Calculated properties

| crystal | symmetry | system | expt. | theory | remark | result |
|---|---|---|---|---|---|---|
| CuAlGaSe4 | I-4 | - | - | PET-MAD-S 1.6 (machine-learned potential) | without LO-TO splitting | top zone-centre optical mode 345 cm⁻¹ |
| RbCuMnS2 | I-4m2 | -4.5% biaxial strain in the (001) plane | - | DFT-PBE | - | electron effective mass m* 1.96 m_e |
| ordered Ga2S1.5Se1.5 | P2/m | using the Al4S3Se3 cell parameters | - | revPBE+D3(BJ) | doubtful | density of states within about 0.2 eV of the Fermi energy 0.167 states/eV per atom |
| layered hexagonal ScN | - | - | ScN (Fm-3m): bulk modulus 221 GPa (powder, synchrotron XRD in a diamond anvil cell to 53.9 GPa) | MACE-MPA-0 (machine-learned potential) | - | B_0 168 GPa |
| HgZnSe2 | P3m1 | - | - | DFT-PBEsol | - | mass per unit volume 6.881 g/cm³; average nearest-neighbor distance 2.503 angstrom; lattice parameter a 4.145 angstrom; lattice constant c 6.876 angstrom; average of the 4 shortest interatomic distances from the Se site 2.556 angstrom |
| LuF3 | P-3m1 | -1.2% uniaxial strain along [0001] | - | GW (G0W0 from PBE) | doubtful | theoretical energy band gap 7.23 eV |
| Ba2YTaO6 | Fm-3m | +1% uniaxial deformation along [110] | unstrained Ba2YTaO6 (Fm-3m): band gap 4.6 eV (powder, diffuse reflectance) | DFT-r2SCAN | - | theoretical direct gap E_g,dir 3.857 eV |
| CuFe5Se6 | P-3m1 | - | - | DFT-PBEsol | - | lattice parameter a 3.670 angstrom; lattice constant c 15.13 angstrom; mass per unit volume 7.684 g/cm³; average nearest-neighbor distance 2.432 angstrom; min. Cu–1NN distance 2.576 angstrom; distance from Cu to its farthest first-shell neighbor 2.647 angstrom |
| rhombohedral Th2Co17 | - | ε = +3% along [11-20], all other strain components zero | - | DFT-PBEsol | - | density of states within about 0.4 eV of the Fermi energy 1.248 states/eV per atom; spin polarization near E_F -60.78 %; maximum atom-resolved spin moment 1.623 Bohr magnetons; strain-induced change in total energy 10.10 meV/atom; uniaxial stress (tension positive) 8.351 GPa |
| ordered Ga2Se0.5S2.5 | - | freestanding sheet, using the Sc4SeS5 cell parameters | - | r2SCAN+D3(BJ) | doubtful | electron affinity 3.79 eV |
| Sn2BiTaO6 | R-3 | using the Pb2BiTaO6 cell parameters | - | DFT-r2SCAN | - | theoretical direct gap E_g,dir 2.456 eV |
| Cu2NiSn | Pmmn | (001) in-plane biaxial strain of +3% | - | PET-MAD-S 1.6 (machine-learned potential) | - | strain-induced change in total energy 13.50 meV/atom; direction-averaged in-plane stress σ_ip (positive for tension) 5.011 GPa |
| PbMgI4 | R-3m | - | - | DFT-r2SCAN | - | m_h* (harmonic average over directions) 0.954 m_e |
| Ga2BN3 | R3 | - | - | DFT-HSE06 | - | theoretical energy band gap 3.95 eV |
| AlB3N4 | Pmm2 | external pressure of 0.5 GPa | - | HSE06@PBE | - | theoretical direct gap E_g,dir 4.195 eV |
| ordered Al0.5In0.5N | P4/mmm | using the ScInN2 cell parameters | Al0.5In0.5N (alloy, wurtzite, P63mc): optical gap 2.56 eV (film, sputtered on sapphire, degenerate n-type 10^20-10^21 cm-3, Burstein-Moss shifted) | DFT-PBEsol | - | theoretical energy band gap 0.31 eV |
| Bi2RuFeO6 | R3 | +2% biaxial strain in the (0001) plane | - | DFT-PBE | doubtful: the average over energy may be far from the value at the Fermi level itself, and can even change the other way | density of states within about 0.2 eV of the Fermi energy 0.617 states/eV per atom |
| CrBr2 | P42/mnm | - | - | PBE+D3(BJ) | - | net magnetization 1.33 μ_B/atom |
| MnFeGe4 | I422 | (100) in-plane biaxial strain of +1% | - | DFT-PBE | - | density of states within about 0.2 eV of the Fermi energy 0.525 states/eV per atom; spin polarization near E_F -28.47 %; maximum atom-resolved spin moment 1.744 Bohr magnetons |
| Ti2V2Si3Pd | Pm | +1% uniaxial strain along [001] | - | DFT-r2SCAN | - | distance from Pd to its farthest first-shell neighbor 3.033 angstrom; average Poisson strain -0.320 % |
| PbTi2SnS6 | P4/mmm | - | - | DFT-PBEsol | - | volume per atom 20.7 Å3/atom |
| InGaAl2O6 | R3 | +1.2% uniaxial strain along [0001] | - | SevenNet-l3i5 (machine-learned potential) | - | volume per atom 10.1 Å3/atom |
| FeTaO4 | P2_1/c | - | FeTaO4 (P42/mnm): ordered moment 2.96 μB (for Fe, 77 K) | DFT-PBE | - | maximum atom-resolved spin moment 3.834 Bohr magnetons |
| Mn2FeSb | F-43m | - | - | DFT-PBEsol | doubtful; without LO-TO splitting | top zone-centre optical mode 252 cm⁻¹ |
| zinc-blende ZnSe | F-43m | - | volume 22.76 Å³/atom (diffraction) | DFT (LDA) | - | volume per atom 21.7 Å3/atom |
| V2SSeTe2 | P3m1 | - | - | PBE+D3(BJ) | - | volume per atom 20.4 Å3/atom |
| W3MoS5Se3 | Cm | - | - | DFT-PBE | - | theoretical energy band gap 0.76 eV |
| Sr2TiZnO6 | P4/mmm | - | - | DFT-PBEsol | - | density of states within about 0.2 eV of the Fermi energy 0.690 states/eV per atom |
| rock-salt TiC | - | external pressure of 4 GPa | - | DFT (LDA) | - | density of states within about 0.2 eV of the Fermi energy 0.148 states/eV per atom |
| BaCl2 | P-62m | - | BaCl2 (α, Pnma): refractive index 1.73 (at 589 nm) | PBE+D3(BJ) | - | minimum optical phonon frequency ω_min at the Γ point (imaginary modes negative) 39.02 cm⁻¹; one-third of the trace of the high-frequency dielectric tensor 3.297; zero-frequency electronic refractive index (directional average) 1.816; birefringence Δn (n_e − n_o) -0.024 |
| Zn2GeSiN4 | P2_1 | -1% uniaxial deformation along [100] | - | HSE06@PBE | - | theoretical direct gap E_g,dir 3.946 eV |
| WSSe | Cm | (100) in-plane biaxial strain of -1.6% | - | DFT (LDA) | doubtful | electron effective mass m* 0.44 m_e |